Computed values

With DFT-r2SCAN, we obtain for YVO4 in I41/amd (+0.5% uniaxial strain along [001]) (remark: without LO-TO splitting) a highest phonon wavenumber at q = 0 (without LO–TO splitting) of 913 cm^-1. In experiments on unstrained YVO4 (I41/amd), the highest zone-centre phonon is 891 cm⁻¹ (powder, FT-Raman).

Calculations on CaGeCl4 in C2/m with DFT (LDA) (remark: without LO-TO splitting) yield a highest phonon wavenumber at q = 0 (without LO–TO splitting) of 273 cm^-1.

With BLYP+D4, we obtain for ordered BeHgS$_{0.5}$Te$_{1.5}$ in Pmm2 (remark: without LO-TO splitting) a highest phonon wavenumber at q = 0 (without LO–TO splitting) of 486 cm^-1.

Calculations on ordered Mg$_{0.25}$Cd$_{0.75}$S in P$\bar{4}$3m with rev-vdW-DF2 (remark: without LO-TO splitting) yield a highest phonon wavenumber at q = 0 (without LO–TO splitting) of 331 cm^-1.